Calculations on Ge2SiC [P-4m2] (at 12 GPa) with SOGGA11 yield a V/N of 15 Å³ per atom.
Calculations on H2 Hf1 Te1 [I4mm, No. 107] with PBEsol yield a shear modulus (VRH average) of 62.43 GPa, an aggregate Young's modulus Y (VRH) of 151.0 GPa, an elastic tensor component C11 of 219.0 GPa, an elastic tensor component C12 of 20.61 GPa, an elastic tensor component C13 of 36.65 GPa and an elastic tensor component C33 of 157.7 GPa.
Calculations on bcc Ta (+2.25% shear strain between [110] and [001]) with LDA yield an electronic DOS in a window of about ±0.2 eV centered on the Fermi energy of 1.327 states/eV per atom, an avg. Fermi velocity v_F of 6.163 10⁵ m/s, an orientationally averaged unscreened plasma frequency of 9.402 eV, a directionally averaged resistivity–mean free path product of 4.001 10⁻¹⁶ Ω m², a total energy per atom referenced to zero strain of 2.303 meV/atom and a shear stress of 1.798 GPa. Experiment gives unstrained Ta (Im-3m) a plasma energy of 6.2 eV.
With PBEsol, we obtain for HP-Bi2O3 [P31c, No. 159] (+0.8% biaxial strain in the (0001) plane) a calculated energy gap of 1.5 eV. In the lab, Bi2O3 (phase not stated) shows a band gap of 2.8 eV (n-type electrode).
With PBEsol, we obtain for V2O5 [C2/m] (remark: without LO-TO splitting) an ω_max(Γ) of 972 cm⁻¹. When V2O5 (Pmmn) is measured, the highest zone-centre phonon is 992 cm⁻¹ (Raman spectroscopy).
With B3PW91, we obtain for Cd1 Ga1 Sb1 Te1 [R3m, No. 160] (+2.25% biaxial strain in the (0001) plane) a V/N of 33 Å³ per atom.
With HSE06, we obtain for Cu2 Hf3 Rh1 [P4/mmm, No. 123] a calculated energy gap of 0.0 eV.
Calculations on Bi1 Mg1 Rb1 [P4/nmm, No. 129] with PET-OMat-S (machine-learned potential) yield a formation energy per atom of -0.4 eV per atom.
With PBEsol, we obtain for Ta3 W5 [Im-3m, No. 229] a V/N of 16 Å³ per atom.
Calculations on Cs1 Li1 Te1 [Pnma, No. 62] with r2SCAN+SOC yield a V/N of 40 Å³ per atom.
Calculations on N1 O2 Sr1 Ta1 [P4mm, No. 99] with PBEsol yield a V/N of 13 Å³ per atom.
Calculations on Cr1 Ti2 [Cmcm, No. 63] (-0.5% biaxial strain in the (001) plane) with SevenNet-l3i5 (machine-learned potential) yield a V/N of 15 Å³ per atom.